Computed values

tetragonal Ru2MnTa3 [P4/mmm] by r²SCAN+rVV10 => density of states within about 0.4 eV of the Fermi level 0.699 states/eV per atom
Ge5Si [P21/m], (010) surface, 8.0 Å film, hydrogen-capped by optB88-vdW => ionization potential 4.25 eV
CaHf2Ir2 [I4/mmm], (100) surface, 6.6 Å film by vdW-DF-cx => density of states within about 0.2 eV of the Fermi level 0.834 states/eV per atom
Mn2Ga5 [P4/mbm], (100) surface, 13.0 Å film by PBEsol => mean distance to the nearest neighbour 2.557 Å, distance between the film's outermost nuclei 12.40 Å, shortest distance between two atoms 2.507 Å
monoclinic Nb2PdSe6 [C2/m] by TM => density of states within about 0.4 eV of the Fermi level 0.222 states/eV per atom
rhombohedral IrF3 [R-3c] by HSE06 => lattice constant a 5.016 Å, lattice constant c 13.70 Å, density 8.316 g/cm³, mean distance to the nearest neighbour 2.004 Å, shortest distance between two atoms 2.004 Å [experiment: a = 4.93, c = 13.83 Å (diffraction)]
tetragonal In2Ni2Ca [I4/mmm], Ca_{In} (q = 0) defect, 25-atom host supercell by r2SCAN => density of states within about 0.4 eV of the Fermi level 0.588 states/eV per atom
TaRhZn2 [P4mm] by r²SCAN+D3(BJ) => density of states within about 0.4 eV of the Fermi level 0.413 states/eV per atom
tetragonal Ir9HfSc2 [P4/mmm], Cu_{Ir} defect (site 1 of 4), substituted fraction x = 1/18 by PBEsol => substitution energy 0.62 eV
orthorhombic Tl2CaO4 [Cmcm], In_{Tl} defect, substituted fraction x = 1/12 by GW (G0W0@r²SCAN) => calculated widest gap near the Fermi level 0.908 eV, calculated gap between filled and empty levels 0.908 eV
hexagonal Ga3RhSc3Si2 (10-10) surface [P-62m], 17.0 Å thick layer by PBEsol => density of states within about 0.2 eV of the Fermi level 0.367 states/eV per atom
In2S3 [Pbam], sheet, 2 layers by r²SCAN+D3(BJ) => ionization potential 6.58 eV
orthorhombic AgPdO3 [Cmmm], N_{O} defect (3-fold site), substituted fraction x = 1/18 by r²SCAN+rVV10 (remark: doubtful: it includes the strain energy of another functional's geometry) => substitution energy 2.67 eV
orthorhombic GeSe2 [Fdd2], C_{Ge} defect (site 1 of 2), substituted fraction x = 1/12 by PBEsol => calculated widest gap near the Fermi level 1.149 eV, calculated gap between filled and empty levels 1.149 eV [experiment: undoped GeSe2 (amorphous): optical gap 2.24 eV (298 K, approximate)]
V5Ru6Si [Cmmm] by r²SCAN+SOC => density of states within about 0.4 eV of the Fermi level 1.005 states/eV per atom
orthorhombic Si8CGe7 [Pmm2], V_{Ge} (q = 0) defect (site 3 of 5), 32-atom supercell, referenced to the pure elements by r2SCAN => formation energy 2.99 eV
tetragonal Sc5SiTe4 (1 0 0) surface [I4/m], 18.2 Å thick layer by LDA => work function 3.62 eV
tetragonal Al4NiLa2Ge2 (1 0 1) surface [I4/mmm], 4.1 Å thick layer by r2SCAN => work function 3.39 eV
Ba2Au4Ga3Sb [P-4m2], Ge substituting for Sb, 1 in 4 by HSE06 => substitution energy 0.32 eV
trigonal MoHfCN [P31m], In_{Mo} defect (3-fold site), substituted fraction x = 1/9 by HSE06 => substitution energy 1.57 eV
rhombohedral Hf2MgC [R-3m], B_{C} defect, substituted fraction x = 1/13 by r²SCAN+SOC (remark: doubtful: it includes the strain energy of another functional's geometry) => substitution energy 1.04 eV
orthorhombic SnS (0 0 1) surface [P212121], 19.4 Å thick layer by HSE06 => calculated band gap 1.03 eV [experiment: bulk SnS (alpha-SnS, orthorhombic Pnma): band gap 1.05 eV]
orthorhombic CuCo6Ti5 [Immm] by HSE06 (remark: doubtful: it includes the strain energy of another functional's geometry) => formation energy -0.08 eV per atom
monoclinic In2CuSe3Cl (0 1 0) surface [Cm], 4.1 Å thick layer by HSE06 => surface energy 0.32 J/m²